First-principles data

MoNbS4, isolated sheet by DFT-PBE => CBM depth below vacuum 5.9 eV
Mn2PbSeTe2 (Imm2, no. 44) by DFT (LDA) => atomic volume 31 Å³ per atom
dolomite-type SrB2SnO6 (R-3) by MACE-MPA-0 (machine-learned potential) => atomic volume 12 Å³ per atom [lab value: volume = 11.82 Å³/atom (diffraction)]
InPS4 (I-4, no. 82), at a pressure of 2 GPa by DFT-PBE => atomic volume 24 Å³ per atom [lab value: InPS4 (I-4) at ambient pressure: volume = 23.87 Å³/atom (diffraction)]
MgSe2Te2Zn3 (Pm, no. 6) by MACE-MPA-0 (machine-learned potential) => K0 45 GPa
AlLaO3 (Imma, no. 74) by optB88-vdW => E − E(Pm-3m) -2.33 meV/atom
O2Ti (Fd-3m, no. 227) by SevenNet-l3i5 (machine-learned potential) => formation energy per atom -3.0 eV atom⁻¹ [lab value: O2Ti (phase not stated): formation enthalpy = -939.7 kJ/mol, or -3.246 eV/atom (298.15 K)]
C15 ScAl2 (Fd-3m) by WC => N(E) within ~0.2 eV of EF 0.615 states/eV per atom
FePd (Pm-3m, no. 221) by EAM (force field) (remark: not the ground state) => K0 170 GPa
CaO2SeZr (P4/mmm, no. 123) by DFT-PBE => frequency of the lowest Γ-point optical mode (negative values denote imaginary frequencies) -188.0 1/cm
ClI3Li4 (P3m1, no. 156) by MACE-MPA-0+D3(BJ) (machine-learned potential) => frequency of the lowest Γ-point optical mode (negative values denote imaginary frequencies) 22.03 1/cm
GdLaO3 (P3m1, no. 156) by SevenNet-0 (machine-learned potential) => frequency of the lowest Γ-point optical mode (negative values denote imaginary frequencies) 91.85 1/cm
Ti2C (R-3m) by PET-MAD-S 1.6 (machine-learned potential) => formation energy per atom -0.8 eV atom⁻¹
As2O6Pb (P-31m, no. 162) by PET-OMat-S (machine-learned potential) (remark: without LO-TO splitting) => highest Γ-point phonon frequency 697 1/cm
Al4As5Ga (Imm2, no. 44) by MACE-MPA-0 (machine-learned potential) => formation energy per atom -0.5 eV atom⁻¹
ZnSnO3 (R3m), +2.4% biaxial strain in the (0001) plane, other dimensions held by PET-MAD-S 1.6+D3(BJ) (machine-learned potential) => strain energy 15.55 meV/atom, average in-plane stress (σxx + σyy)/2 (tensile > 0) 8.487 GPa